## orthorhombic HfSiTi [No. 69]
PET-OMat-S (machine-learned potential) results
isotropic shear modulus μ (Hill approximation): 91.96 GPa
Young's modulus (Voigt–Reuss–Hill average): 224.7 GPa
Poisson's ratio from the Hill-averaged bulk and shear moduli: 0.222
polycrystalline P-wave velocity: 5.616 km s⁻¹
polycrystalline shear wave velocity: 3.358 km s⁻¹
Debye temperature from elastic constants: 428.0 K

## BaSrBeAs2 [Cmc21]
PET-OMat-S (machine-learned potential) results
isotropic shear modulus μ (Hill approximation): 23.87 GPa
Young's modulus (Voigt–Reuss–Hill average): 58.99 GPa
Poisson's ratio from the Hill-averaged bulk and shear moduli: 0.236
polycrystalline P-wave velocity: 3.986 km s⁻¹
polycrystalline shear wave velocity: 2.344 km s⁻¹
Debye temperature from elastic constants: 250.8 K

## monoclinic Mg2Nb2S7 [No. 12]
SevenNet-0 (machine-learned potential) results
isotropic shear modulus μ (Hill approximation): 12.84 GPa
Young's modulus (Voigt–Reuss–Hill average): 34.85 GPa
Poisson's ratio from the Hill-averaged bulk and shear moduli: 0.357
polycrystalline P-wave velocity: 4.580 km s⁻¹
polycrystalline shear wave velocity: 2.158 km s⁻¹
Debye temperature from elastic constants: 246.9 K

## cubic F6PbZr [No. 225]
LDA results
isotropic shear modulus μ (Hill approximation): 16.99 GPa
Young's modulus (Voigt–Reuss–Hill average): 46.37 GPa
elastic stiffness coefficient c11: 149.4 GPa
elastic stiffness coefficient c12: 10.96 GPa
elastic stiffness coefficient c44: 2.83 GPa

## hexagonal Al4Ca3Cd2 [No. 189]
MACE-MPA-0 (machine-learned potential) results
isotropic shear modulus μ (Hill approximation): 19.61 GPa
Young's modulus (Voigt–Reuss–Hill average): 50.34 GPa
elastic stiffness coefficient c11: 56.34 GPa
elastic stiffness coefficient c12: 24.35 GPa
elastic stiffness coefficient c13: 32.29 GPa
elastic stiffness coefficient c33: 59.80 GPa

## zinc-blende GaN
PBEsol results
isotropic shear modulus μ (Hill approximation): 106.4 GPa
Young's modulus (Voigt–Reuss–Hill average): 268.5 GPa
elastic stiffness coefficient c11: 270.2 GPa
elastic stiffness coefficient c12: 146.9 GPa
elastic stiffness coefficient c44: 153.3 GPa
Γ-point frequency of the computational cell's topmost phonon branch: 667.8 cm^-1
measured: C11 285 GPa (4.7 K, picosecond acoustics); GaN (F-43m): Young's modulus 293 GPa (film, Berkovich nanoindentation), C12 149 GPa (film, 515 nm, 295 K, surface Brillouin scattering), C44 157.7 GPa (film, 515 nm, 295 K, surface Brillouin scattering); GaN (P63mc): shear modulus 120 GPa (isotropic average)

## tetragonal Cd2Sb4SiSn [No. 82]
SevenNet-l3i5 (machine-learned potential) results
isotropic shear modulus μ (Hill approximation): 10.74 GPa
Young's modulus (Voigt–Reuss–Hill average): 29.45 GPa
elastic stiffness coefficient c11: 49.51 GPa
elastic stiffness coefficient c12: 34.26 GPa
elastic stiffness coefficient c13: 32.07 GPa
elastic stiffness coefficient c33: 46.70 GPa

## K4SSe [C2/m]
rVV10 results
isotropic shear modulus μ (Hill approximation): 6.04 GPa
Young's modulus (Voigt–Reuss–Hill average): 16.55 GPa
Poisson's ratio from the Hill-averaged bulk and shear moduli: 0.370
polycrystalline P-wave velocity: 3.446 km s⁻¹
polycrystalline shear wave velocity: 1.565 km s⁻¹

## trigonal Au9HfTi2 [No. 164]
MACE-MPA-0 (machine-learned potential) results
isotropic shear modulus μ (Hill approximation): 22.59 GPa
Young's modulus (Voigt–Reuss–Hill average): 64.19 GPa
Γ-point frequency of the computational cell's topmost phonon branch: 155.0 cm^-1
formation energy referenced to the Pm-3m phases of TiAu3 and HfAu3: -3.986 meV/atom
Poisson's ratio from the Hill-averaged bulk and shear moduli: 0.421
polycrystalline P-wave velocity: 3.244 km s⁻¹

## Sc4SiGeS2 [I-4m2]
PET-OMat-S (machine-learned potential) results
isotropic shear modulus μ (Hill approximation): 52.73 GPa
Young's modulus (Voigt–Reuss–Hill average): 129.6 GPa
elastic stiffness coefficient c11: 188.3 GPa
elastic stiffness coefficient c12: 27.94 GPa
elastic stiffness coefficient c13: 23.94 GPa
elastic stiffness coefficient c33: 189.9 GPa

## cubic K2O6TeTi [No. 225]
MACE-MPA-0 (machine-learned potential) results
isotropic shear modulus μ (Hill approximation): 101.3 GPa
Young's modulus (Voigt–Reuss–Hill average): 246.5 GPa
elastic stiffness coefficient c11: 280.6 GPa
elastic stiffness coefficient c12: 76.80 GPa
elastic stiffness coefficient c44: 101.0 GPa
Poisson's ratio from the Hill-averaged bulk and shear moduli: 0.216

## hexagonal InNi6Ta [No. 187]
PET-OMat-S (machine-learned potential) results
isotropic shear modulus μ (Hill approximation): 69.25 GPa
Young's modulus (Voigt–Reuss–Hill average): 185.0 GPa
elastic stiffness coefficient c11: 284.9 GPa
elastic stiffness coefficient c12: 148.1 GPa
elastic stiffness coefficient c13: 124.2 GPa
elastic stiffness coefficient c33: 326.9 GPa

## monoclinic S2Se2SnZr [No. 6]
rVV10 results
isotropic shear modulus μ (Hill approximation): 14.07 GPa
Young's modulus (Voigt–Reuss–Hill average): 36.32 GPa
Poisson's ratio from the Hill-averaged bulk and shear moduli: 0.290

## rhombohedral CdHgSSe [No. 160]
MACE-MPA-0 (machine-learned potential) results
isotropic shear modulus μ (Hill approximation): 13.49 GPa
Young's modulus (Voigt–Reuss–Hill average): 36.63 GPa
elastic stiffness coefficient c11: 66.62 GPa
elastic stiffness coefficient c12: 34.05 GPa
elastic stiffness coefficient c13: 28.68 GPa
elastic stiffness coefficient c33: 71.06 GPa

## monoclinic Hg3S2Se2Te2Zn3 [No. 8]
PBEsol results
isotropic shear modulus μ (Hill approximation): 19.27 GPa
Young's modulus (Voigt–Reuss–Hill average): 51.74 GPa
Γ-point frequency of the computational cell's topmost phonon branch: 293.4 cm^-1
formation energy referenced to the Cm phases of Hg3Zn3Se4Te2 and Hg3Zn3S4Te2: -6.527 meV/atom
Poisson's ratio from the Hill-averaged bulk and shear moduli: 0.342
polycrystalline P-wave velocity: 3.450 km s⁻¹

## PbSn4Te5 [R-3m]
PBEsol results
isotropic shear modulus μ (Hill approximation): 29.05 GPa
Young's modulus (Voigt–Reuss–Hill average): 72.14 GPa
elastic stiffness coefficient c11: 83.74 GPa
elastic stiffness coefficient c12: 19.28 GPa
elastic stiffness coefficient c13: 36.27 GPa
elastic stiffness coefficient c33: 67.90 GPa